{"formula": "tetragonal Cu₂GaInTe₄", "sg": "I4̄, #82", "xc": "evGW0@r2SCAN", "theoretical smallest direct gap [eV]": 1.604, "experiment": "Cu2GaInTe4 (alloy, I-42d): band gap = 1.27 eV (film, optical absorption)"}
{"formula": "rhombohedral Pb₃STe₃Zn", "sg": "R3m, #160", "xc": "HLE17", "theoretical smallest direct gap [eV]": 1.102}
{"formula": "MgB2C2", "sg": "Pnnm", "case": "+5.4% shear strain between [010] and [001]", "xc": "optB88-vdW", "theoretical smallest direct gap [eV]": 1.870}
{"formula": "monoclinic B₃Ca₅FO₉", "sg": "Cm, #8", "xc": "DFT-LDA", "theoretical smallest direct gap [eV]": 4.098}
{"formula": "trigonal HfPtSSe₃", "sg": "P3m1, #156", "xc": "rVV10", "theoretical smallest direct gap [eV]": 0.915}
{"formula": "monoclinic BaO₁₈Pb₂V₆", "sg": "C2, #5", "case": "shear strain of +4.5% between the [001] and [010] directions", "xc": "AM05", "theoretical smallest direct gap [eV]": 2.739}
{"formula": "orthorhombic titanium orthosilicate (TiSiO₄)", "sg": "C222₁, #20", "case": "same cell size and shape as SnSiO₄", "xc": "GGA-PBEsol", "theoretical smallest direct gap [eV]": 4.498}
{"formula": "rhombohedral Al₃AsInP₃", "sg": "R3m, #160", "xc": "HSE06 hybrid DFT", "theoretical smallest direct gap [eV]": 2.642}
{"formula": "polar orthorhombic zirconium(IV) oxide", "case": "biaxially strained by +0.5% in the (010) plane", "xc": "HSE06 hybrid DFT", "theoretical smallest direct gap [eV]": 5.607, "experiment": "unstrained ZrO2 (monoclinic, P21/c): smallest direct gap = 5.3 eV (electron energy loss spectroscopy)"}
{"formula": "tetragonal AgIn₂PSe₂", "sg": "I4̄m2, #119", "case": "under biaxial strain of +1% in the (001) plane, other dimensions fixed", "xc": "HSE06 hybrid DFT", "theoretical smallest direct gap [eV]": 0.801, "energy relative to the unstrained cell [meV/atom]": 1.978, "mean in-plane stress, positive in tension [GPa]": 1.133}
{"formula": "tetragonal Cl₄Cs₂Mg", "sg": "I4/mmm, #139", "case": "same cell size and shape as Cs₂CdCl₄", "xc": "MN12-SX", "theoretical smallest direct gap [eV]": 5.332}
{"formula": "orthorhombic Al₂GaSb₃", "sg": "Imm2, #44", "xc": "revM06", "theoretical smallest direct gap [eV]": 2.788}
{"formula": "rhombohedral BiGaO₆Zn₂", "sg": "R3, #146", "xc": "GW (G0W0@HSE06)", "theoretical smallest direct gap [eV]": 2.371}
{"formula": "rhombohedral O₃ReZn", "sg": "R3̄, #148", "xc": "HSE06 hybrid DFT", "theoretical smallest direct gap [eV]": 1.379, "hole mass (harmonic mean over directions) [m_e]": 1.288}
{"formula": "trigonal ordered In₀.₂₅Al₀.₇₅N", "sg": "P3m1, #156", "case": "+3% [0001] uniaxial strain", "xc": "GGA-PBEsol", "theoretical smallest direct gap [eV]": 1.082}
{"formula": "trigonal As₃Ga₂In₂P", "sg": "P3m1, #156", "case": "+3.6% [0001] uniaxial strain", "xc": "HSE06 hybrid DFT", "theoretical smallest direct gap [eV]": 0.284}
{"formula": "trigonal As₂KRbZn₂", "sg": "P3̄m1, #164", "case": "same cell size and shape as RbKZn₂P₂", "xc": "revTPSS", "theoretical smallest direct gap [eV]": 0.673}
{"formula": "Ba3Sr4O7", "sg": "Immm", "case": "-1.2% uniaxial strain along [001]", "xc": "HSE06 hybrid DFT", "theoretical smallest direct gap [eV]": 3.882}
{"formula": "Sn2CN4", "sg": "Aea2", "xc": "RS-DDH", "theoretical smallest direct gap [eV]": 3.786}
{"formula": "CsClF6", "sg": "R-3", "case": "+1.6% biaxial strain in the (0001) plane", "xc": "optB88-vdW", "theoretical smallest direct gap [eV]": 3.258}
{"formula": "rhombohedral AlCdSSb", "sg": "R3m, #160", "xc": "DD-RSH-CAM", "theoretical smallest direct gap [eV]": 1.205}
{"formula": "trigonal ordered In₀.₅Ga₀.₅Se", "sg": "P3m1, #156", "case": "under 1 GPa pressure", "xc": "DD-PBE0", "theoretical smallest direct gap [eV]": 1.228}
{"formula": "CdGePAs", "sg": "I212121", "xc": "M06-SX", "theoretical smallest direct gap [eV]": 1.204}
{"formula": "cubic Cl₆Fr₂InTl", "sg": "Fm3̄m, #225", "xc": "RS-DDH", "theoretical smallest direct gap [eV]": 5.255}
{"formula": "rhombohedral Ge₃SeSn₂Te₄", "sg": "R3m, #160", "xc": "B3LYP", "theoretical smallest direct gap [eV]": 1.347}
{"formula": "brownmillerite Sr2In2O5", "sg": "Ima2", "case": "+1.2% biaxial strain in the (100) plane", "xc": "HSE06 hybrid DFT", "theoretical smallest direct gap [eV]": 2.337}
{"formula": "tetragonal Ga₂GeTe", "sg": "I4̄2d, #122", "case": "biaxially strained by +1% in the (001) plane", "xc": "GGA-PBEsol", "theoretical smallest direct gap [eV]": 0.185}
{"formula": "rhombohedral germanium(II) telluride", "case": "under biaxial strain of -2.4% in the (101̄0) plane, other dimensions fixed", "xc": "r2SCAN meta-GGA", "theoretical smallest direct gap [eV]": 0.589}
{"formula": "tetragonal aluminium nitride (AlN)", "sg": "P4₂/mnm, #136", "case": "uniaxially strained by +3% along [110], zero transverse strain", "xc": "HSE06 hybrid DFT", "theoretical smallest direct gap [eV]": 5.035, "experiment": "AlN (F-43m): smallest direct gap = 5.93 eV (film, spectroscopic ellipsometry)"}
{"formula": "orthorhombic magnesium molybdate (MgMoO₄)", "sg": "Cmcm, #63", "xc": "DD-r2SCANH", "theoretical smallest direct gap [eV]": 6.985, "experiment": "MgMoO4 (C2/m): optical gap = 4.97 eV (the energy at which the edge's Urbach tails converge, from 100 to 500 K, by optical absorption, on a single crystal)"}
{"formula": "tetragonal ordered Mg₀.₅Zn₀.₅O", "sg": "I4₁/amd, #141", "xc": "HSE06 hybrid DFT", "theoretical smallest direct gap [eV]": 4.870, "experiment": "Mg0.5Zn0.5O (alloy, P63mc): band gap = 4.5 eV (film)"}
{"formula": "HgCd4SSe4", "sg": "R3m", "case": "on the lattice of HgZn4SSe4", "xc": "HSE12s", "theoretical smallest direct gap [eV]": 1.352}